{"compound": "tetragonal Cd₄OF₆", "space_group": "P4₂/nmc", "system": "S-on-F substitution (site 1 of 2), 1/24 substitution", "method": "DFT-LDA", "calculated gap between filled and empty levels [eV]": 0.155}
{"compound": "Zr3TaTe8", "space_group": "R-3m", "system": "sheet, 2 layers", "method": "rVV10", "remark": "doubtful", "density of states within about 0.2 eV of the Fermi level [states/eV per atom]": 0.412}
{"compound": "layered antiperovskite Na₄OI₂", "system": "Te-on-I substitution, 1/10 substitution", "method": "r2SCAN meta-GGA", "net spin moment of the cell [μB]": 1, "largest spin moment on one atom [μB]": 0.255}
{"compound": "triclinic HfSe₂I₂", "space_group": "P-1", "method": "BEEF-vdW", "hole mass (harmonic mean over directions) [m_e]": 1.392}
{"compound": "monoclinic BaTa₂O₆", "space_group": "C2/m", "system": "(010) face, d_slab = 7.8 Å", "method": "DFT-LDA", "remark": "doubtful: it includes the strain energy of another functional's geometry", "surface energy [J/m2]": 0.94}
{"compound": "K6CdTe4", "space_group": "P63mc", "method": "N12-SX", "calculated widest gap near the Fermi level [eV]": 2.488, "calculated gap between filled and empty levels [eV]": 2.488, "expt.": "band gap = 2.51 eV (powder, optical)"}
{"compound": "tetragonal SrTa₂O₆", "space_group": "P4/mmm", "system": "Hf-on-Ta substitution, 1/8 substitution", "method": "DFT-LDA", "calculated widest gap near the Fermi level [eV]": 2.213, "calculated gap between filled and empty levels [eV]": 0.000, "expt.": "undoped SrTa2O6 (Pnma): band gap = 4.4 eV (powder, diffuse-reflection absorption spectroscopy)"}
{"compound": "NbAu2Zn3", "space_group": "P4/mmm", "method": "SOGGA", "remark": "doubtful: it includes the strain energy of another functional's geometry", "formation energy [eV/atom]": -0.16}